| Compound | Symmetry | Case | Theory | Remark | Result | expt. |
|---|---|---|---|---|---|---|
| B2 PdCu | Pm-3m | at 12 GPa | revPBE | - | mean Fermi velocity ⟨vF⟩ 3.917 10⁵ m/s | - |
| ordered Cd0.5Zn0.5Te | P3m1, #156 | - | PBE0@PBE | - | computed band gap Eg 2.3 eV | - |
| Ag2ClH2P | Amm2, #38 | - | PBE+D3(BJ) | - | maximum distance from Ag to its first-shell neighbors 2.981 angstrom | - |
| C3HfNb2 | C2/m, #12 | C2/m chemical order, 39% hetero-pairs | GGA-PBE | - | ρ 9.507 g/cm3; mean nearest-neighbour (NN) spacing 2.243 angstrom; a 10.63 angstrom; unit cell dimension b 3.206 angstrom; lattice parameter c 9.075 angstrom; angle β between the conventional lattice vectors a and c 115.3 ° | - |
| Mn3Sn | I4/mmm | - | GGA-PBEsol | - | density of states N(E) averaged over approximately EF ± 0.2 eV 0.621 states/eV per atom; mean Fermi velocity ⟨vF⟩ 2.592 10⁵ m/s; spin polarization P close to the Fermi level -66.53 %; maximum spin magnetic moment on a single atom 2.961 μ_B | Mn3Sn (P63/mmc): ordered moment 2.54 μB (single crystal, for Mn, single-crystal neutron diffraction at 300 K) |
| ZrSi3O8 | C222 | - | r2SCAN meta-GGA | doubtful: it includes the strain energy of another functional's geometry | E_f -2.8 eV atom⁻¹ | - |
| BaSr2Ti3O9 | P4/mmm | +0.8% biaxial strain in the (001) plane | PET-OMat-S (machine-learned potential) | - | energy relative to the unstrained structure 1.619 meV/atom; mean in-plane normal stress in the tension-positive convention 2.538 GPa | - |
| Al2AsBi | P-4m2, #115 | - | r2SCAN meta-GGA | - | hole conductivity effective mass (directional harmonic mean) 0.129 m₀; Hill-averaged shear modulus GH 33.93 GPa; modulus of elasticity (Hill average) 85.14 GPa; elastic stiffness coefficient c11 110.8 GPa; elastic stiffness coefficient c12 20.99 GPa | - |
| InN3Sc2 | I4/mmm, #139 | +1.5% [110] uniaxial strain | GGA-PBEsol | - | mean atomic volume 12 Å³/atom | - |
| Al3As2P | I-4m2, #119 | +2.25% [100] uniaxial strain | HSE06@PBE | - | computed band gap Eg 2.0 eV | - |
| Cd5SSe5Zn | Cm, #8 | +2.4% [010] uniaxial strain | PET-OMat-S (machine-learned potential) | - | mean atomic volume 28 Å³/atom | - |
| CO8Si2Sn | C2, #5 | biaxially strained by -2.25% in the (001) plane | GGA-PBE | - | maximum distance from Si to its first-shell neighbors 1.658 angstrom; out-of-plane strain ε⊥ for the (001) orientation 1.314 % | - |
| CrLiSSe | Cm, #8 | - | GGA-PBEsol | - | maximum spin magnetic moment on a single atom 2.716 μ_B | - |
| germanium monosulfide (GeS) | - | two-dimensional crystal | r2SCAN meta-GGA | - | E_vac − E_CBM 3.3 eV | - |
| Ag2Cu3NiSn2 | R3m, #160 | - | GGA-PBE | - | density of states N(E) averaged over approximately EF ± 0.2 eV 0.345 states/eV per atom | - |
| O6PbSrTiZr | Pmm2, #25 | -1.5% [001] uniaxial strain | PET-MAD-S 1.6 (machine-learned potential) | - | energy relative to the unstrained structure 0.986 meV/atom; uniaxial tensile stress (negative in compression) -1.704 GPa | - |